Computed values

We ran r2SCAN0 on monoclinic zinc diarsenide and found that its cell volume per atom is 23.1 Å³ per atom. As measured, it has a volume of 23.29 Å³/atom (diffraction).

When BaHo2CuO5 (Pnma) is calculated with HSE06+D3 (remark: 4f levels left out), the calculated E$_{gap}$ is 3.80 eV.

We ran PBE on rock-salt silver monochloride and found that its formation energy per atom is -0.45 eV/atom. Experimentally, AgCl (Fm-3m) has a formation enthalpy of -127.07 kJ/mol (cerargyrite, 298 K).

When spinel cobalt(II) chromite is calculated with PBEsol, the formation energy per atom is -1.65 eV/atom. As measured, it has a formation enthalpy of -1432.2 kJ/mol (spinel, 298 K).

We ran vdW-DF-cx on scheelite-type barium tungsten oxide (I4$_{1}$/a) and found that its bulk elastic modulus is 62 GPa. When BaWO4 (I41/a) is measured, the bulk modulus is 57 GPa.

We ran r2SCANh on NbFeSb (F-43m) and found that its polycrystalline shear modulus G is 93.5 GPa, its isotropic modulus of elasticity E is 241 GPa, its polycrystalline Poisson's ratio ν is 0.287, its elastic modulus C$_{11}$ is 363 GPa, its elastic modulus C$_{12}$ is 101 GPa and its elastic modulus C$_{13}$ is 101 GPa.

We ran r2SCAN+rVV10 on carlinite (dithallium sulfide) and found that its calculated min. direct gap is 1.29 eV. Experimentally, it has a band gap of 1.12 eV (anti-CdI2-type superstructure, optical absorption).

We ran r2SCANh on RbTiO(PO4) (Pna21) and found that its polycrystalline shear modulus G is 56.8 GPa, its isotropic modulus of elasticity E is 141 GPa, its polycrystalline Poisson's ratio ν is 0.245, its elastic modulus C$_{11}$ is 171 GPa, its elastic modulus C$_{12}$ is 46.5 GPa and its elastic modulus C$_{13}$ is 51.2 GPa.

We ran r2SCAN on rock-salt stannous telluride and found that its polycrystalline shear modulus G is 31.0 GPa, its isotropic modulus of elasticity E is 75.3 GPa, its polycrystalline Poisson's ratio ν is 0.215, its elastic modulus C$_{11}$ is 127 GPa, its elastic modulus C$_{12}$ is 2.8 GPa and its elastic modulus C$_{13}$ is 2.8 GPa. Measurements on SnTe (Fm-3m) find a shear modulus of 20.8 GPa (isotropic average of measured elastic constants), a Young's modulus of 51.2 GPa (ultrasonic pulse echo), a Poisson's ratio of 0.267 (isotropic average of measured elastic constants), a C11 of 109.3 GPa (cubic, 293 K) and a C12 of 7.5 GPa (298 K).

We ran LAK on CaB4O7 (P21/c) and found that its cell volume per atom is 9.9 Å³ per atom.

When half-Heusler TiPtSn (F$\bar{4}$3m) is calculated with HSE06+D3, the a-axis length is 6.084 Å. Experiment gives it a = 6.16 Å (diffraction).

When HoAu$_{3}$ (Pmmn) is calculated with SCAN, the formation energy per atom is -0.87 eV/atom.

We ran GLLB-SC on SnP$_{2}$S$_{6}$ (R3) (after r2SCAN+rVV10 structural relaxation) and found that its calculated E$_{gap}$ is 2.47 eV. When it is measured, the band gap is 2.3 eV (layered rhombohedral R3, single crystal, UV-Vis-NIR transmission).

When CsYHgSe$_{3}$ (Cmcm) (after r2SCAN+rVV10 structural relaxation) is calculated with PBE0, the calculated min. direct gap is 3.01 eV. Experiment gives it a band gap of 2.54 eV (orthorhombic, single crystal, (001) face, measured on (001) crystal face).

When AgAsSe$_{2}$ (R$\bar{3}$m) is calculated with r2SCAN+D3, the calculated min. direct gap is 0.95 eV. In the lab, AgAsSe2 (rocksalt (B1), Fm-3m) shows a band gap of 0.9 eV.

When CsGdCdSe3 (Cmcm) is calculated with r2SCANh, the a-axis length is 4.314 Å, the lattice constant b is 16.075 Å and the lattice parameter c is 11.260 Å. In experiments on it, a = 4.278, b = 15.832, c = 11.155 Å (153 K, diffraction, on the paper's own axes).

We ran rVV10 on bromargyrite (silver monobromide) and found that its bulk elastic modulus is 45 GPa. In the lab, it shows a bulk modulus of 40.5 GPa (rock salt, single crystal, 300 K, adiabatic, from single-crystal elastic constants, ultrasonic pulse).

We ran rev-vdW-DF2 on α-antimony dioxide and found that its calculated E$_{gap}$ is 2.04 eV. Experimentally, SbO2 (Pna21) has a band gap of 3.26 eV (powder, UV-vis absorption at room temperature).

When dhcp lanthanum metal (P6$_{3}$/mmc) is calculated with MS2, the cell volume per atom is 35.7 Å³ per atom. Measurements on it find a volume of 37.42 Å³/atom (diffraction).

We ran B3LYP on Zr$_{3}$Al (Pm$\bar{3}$m) and found that its a-axis length is 4.407 Å. As measured, it has a = 4.373 Å (L1_2).

When cubic lutetium dihydride is calculated with HSE06+D3, the Debye characteristic temperature is 407 K. When it is measured, the Debye temperature is 361 K.

When RbPb$_{2}$Cl$_{5}$ (P2$_{1}$/c) (after r2SCAN+rVV10 structural relaxation) is calculated with r2SCAN+rVV10 with independent particles and HSE06's gap, where absorption reaches 1 per μm (remark: by direct transitions alone, 0.21 eV above the indirect gap), the calculated optical gap E$_{opt}$ is 4.79 eV. When RbPb2Cl5 (P21/c) is measured, the band gap is 4.83 eV (monoclinic).

We ran r2SCAN+D4 on thenardite-type cadmium orthosilicate and found that its elastic modulus C$_{33}$ is 295 GPa, its elastic modulus C$_{44}$ is 23.9 GPa and its elastic modulus C$_{66}$ is 43.1 GPa.

We ran RPBE on B1 lithium fluoride and found that its formation energy per atom is -2.84 eV/atom. Measurements on it find a formation enthalpy of -616 kJ/mol (298.15 K).